Compound	Space group	System	experiment	Functional	Remark	Vacuum work function [eV]
TaMoSe4	-	freestanding sheet	-	PBEsol	-	5.6
TaW6	Fmmm, #69	(010)-oriented surface, 9.0 Å thick	-	PBEsol	-	4.9
ditantalum silicide (Ta2Si)	I4/mcm, #140	(101)-oriented surface, 5.9 Å thick	-	PBE	-	3.9
lanthanum trialuminide (LaAl3)	-	film, in (0001) orientation,, around 9 angstroms thick, outermost aluminum swapped out for indium	-	LDA	-	3.9
MnZn	Pm-3m, #221	(110)-oriented surface, 10.4 Å thick	-	PBEsol	-	4.8
NiFe	P-6m2, #187	(11-20)-oriented surface, 7.5 Å thick	-	PBE	-	4.2
Cu2GaAl2	P3m1, #156	(11-20)-oriented surface, 4.1 Å thick	-	rev-vdW-DF2	-	4.5
YCI	C2/m	sheet, 1 layer	-	rev-vdW-DF2	-	4.6
BaGa4Sn	P3m1	(11-20) surface, 9.5 Å film	-	PBEsol	-	3.3
monoclinic molybdenum ditelluride	-	freestanding sheet, thickness of 2 layers	MoTe2 (1T' (monoclinic), P21/m): work function = 4.5 eV (film, UPS)	PBE+D3(BJ)	-	4.4
MoSi2-type AlAu2	I4/mmm	(001) surface, 4.4 Å film	-	PBEsol	-	4.8
Ga2AlP2Sb	I-4m2, #119	(100)-oriented surface, 6.1 Å thick	-	PBEsol	doubtful	4.8
IrNiGe2	Pmn2_1, #31	(100)-oriented surface, 7.3 Å thick	-	PBEsol	-	4.7
TiCu	P4/mmm, #123	(110)-oriented surface, 9.3 Å thick	-	LDA	-	4.1
Sn3S5Se	-	S-site I (site 1 of 2) in a sheet, x_I = 5%	-	PBE	-	5.3
Cu	Fm-3m	(311) surface, 17.0 Å film	work function = 4.42 eV ((311) face)	LDA	-	4.8